DFT results

MgCdSe2 (magnesium cadmium selenide) (I-42d), (1 1 0) face, 4.2 Å thick film; PBEsol; ionization energy: 6.09 eV
Cr2WMoN4 (chromium tungsten molybdenum nitride) (P3m1); rev-vdW-DF2; density of states within about 0.4 eV of the Fermi level: 0.587 states/eV per atom
Ti2NbN3 (titanium niobium nitride) (I4/mmm), (1 1 0) face, 4.3 Å thick film; LDA; density of states within about 0.2 eV of the Fermi level: 0.630 states/eV per atom
2H-WSe2, +0.8% biaxial strain in the (0001) plane; PBE+D3(BJ); lattice constant a: 3.307 Å; lattice constant c: 12.75 Å; vs lab value: unstrained WSe2 (P63/mmc): a = 3.3 Å
Ga2NAs(11-20) (P3m1), 7.1 Å thick film; LDA; electron affinity: 4.51 eV
HfZrO4 (I41/a); SevenNet-0 (machine-learned potential); energy of mixing from HfO2 and ZrO2 in the P42/nmc structure: -1.414 meV/atom
Cd4S2TeSe (I-42m); GLLB-SC; theoretical band gap: 1.60 eV
CdSn3O4 (cadmium tin oxide) (Amm2), nanosheet, 2-layer; PBE+D3(BJ); cleavage energy: 0.66 J/m²
WSiC2(11-20) (P63mc), 6.2 Å thick film; PBEsol; electron affinity: 4.79 eV
PbSbO2Cl (Cmcm); PBEsol; theoretical band gap: 1.80 eV
WSnS2Se2 (P3m1); PBE; density of states within about 0.4 eV of the Fermi level: 0.248 states/eV per atom
wurtzite AlP (P63mc), (10-10) surface, 6.7 Å film; PBE; electron affinity: 3.90 eV
delafossite AgInO2 (R-3m), (11-20) surface, 6.6 Å film; vdW-DF-cx (remark: doubtful: it includes the strain energy of another functional's geometry); surface energy: 1.14 J/m²
AlN (F-43m), (110) surface, 9.3 Å film; PBE; electron affinity: 3.11 eV; vs lab value: AlN (P63mc): electron affinity 1.9 eV
ZrSe2 (zirconium selenide) (Pca21), (1 0 0) face, 10.0 Å thick film; PBE; electron affinity: 3.25 eV; vs lab value: ZrSe2 (P-3m1): electron affinity 5.02 eV ((001) face, photoemission threshold minus known band gap)
TiNiGeSi (Pmn21); LDA (remark: doubtful: it includes the strain energy of another functional's geometry); formation energy: -0.49 eV per atom
intermetallic SrCa3Mg8 (P3m1); r2SCAN (remark: doubtful); density of states within about 0.4 eV of the Fermi level: 0.672 states/eV per atom
intermetallic NiAl, (110)-oriented slab, approximately 14 Å thick, with Mg on the outermost Al sites; LDA; work function: 3.82 eV
WC-type NbN(11-20) (P-6m2), 11.8 Å thick film; RPBE; work function: 3.93 eV; vs lab value: NbN (phase not stated): work function 3.92 eV
VSnSeS3, nanosheet; PBEsol; magnetic moment: 0.11 μB per atom
BaPbTi2O6 (barium lead titanium oxide) (I4mm), O-site N (next to 2 Ti), substitution level 1/24; r2SCAN; net spin moment of the cell: 1 μB; largest spin moment on one atom: 0.589 μB
δ-MoN (P63mc), neutral H at an interstitial site, nitrogen-rich, 32 atoms/cell; SevenNet-l3i5 (machine-learned potential); formation energy: 1.76 eV
HfNF (Pmn21); SevenNet-0 (machine-learned potential); formation energy: -2.50 eV per atom
Mn3Ge (Pm-3m); PBE; density of states within about 0.2 eV of the Fermi level: 1.106 states/eV per atom; spin polarisation near the Fermi level: 54.16 %; largest spin moment on one atom: 1.778 μB; vs lab value: ordered moment 0.87 μB (powder, for Mn, saturation magnetisation per Mn)
CdZnO2 (cadmium zinc oxide) (R3m), (11-20) face, 5.1 Å thick film; HSE06; theoretical smallest direct gap: 2.361 eV
WGeSi, (110)-oriented slab, approximately 9 Å thick, with Sn on the outermost Ge sites; PBEsol; density of states within about 0.2 eV of the Fermi level: 0.709 states/eV per atom
ScBN2(0 0 1) (C2/m), 9.8 Å thick film; PBEsol; density of states within about 0.2 eV of the Fermi level: 0.141 states/eV per atom
Ti4GeSi7 (C2), Si-site Al (site 4 of 5), with 14.3% aluminum; PBE; density of states within about 0.4 eV of the Fermi level: 0.455 states/eV per atom
HfTiSe4 (hafnium titanium selenide) (P-3m1), neutral Ti-site vacancy, pure-element reservoirs, 24-atom supercell; r2SCAN (remark: doubtful: it includes the strain energy of another functional's geometry); formation energy: 6.42 eV
SrSi2 (R-3m), (11-20) surface, 5.8 Å film; r2SCAN+D3(BJ); electron affinity: 1.90 eV
MgHgS2 (magnesium mercury sulfide) (R3m), neutral Mg-site vacancy, 28 atoms/cell; HSEsol; theoretical widest gap near the Fermi level: 1.302 eV; theoretical gap between filled and empty levels: 0.292 eV; net spin moment of the cell: 2 μB; largest spin moment on one atom: 0.164 μB
AlAs (aluminum arsenide), (1 1 0) face, 8.1 Å thick film; r2SCAN; ionization energy: 5.66 eV; vs lab value: AlAs (F-43m): ionisation energy 6 eV